[DFT (PBEsol)] full-Heusler ScPd2Sn: lattice constant a = 6.493 Å; vs experiment: a = 6.502 Å (polycrystal, powder X-ray diffraction)
[DFT (PBEsol)] Ca and Si co-doped wurtzite AlN (25% and 25% of cation sites, respectively), fully relaxed, single Al24Ca12Si12N48 SQS (remark: not checked against measurements): lattice constant a = 3.244 Å, lattice constant c = 5.073 Å
[DFT (PBEsol)] rock salt Al0.67Sc0.33N with Mg on 2.08% of the cation sites and Hf on 2.08% of the cation sites, stress-free, one quasi-random Al30Sc16HfMgN48 cell (remark: not checked against measurements): lattice constant a = 4.229 Å
[r²SCAN+rVV10] polar orthorhombic (Pca21) Hf0.5Zr0.5O2 with Y on 6.25% of the cation sites and compensating vacancies on 1.56% of the O sites, (111) film at -3% biaxial strain, one quasi-random Hf15Zr15Y2O63 cell (remark: not checked against measurements): lattice constant a = 5.187 Å, lattice constant b = 5.010 Å, lattice constant c = 5.060 Å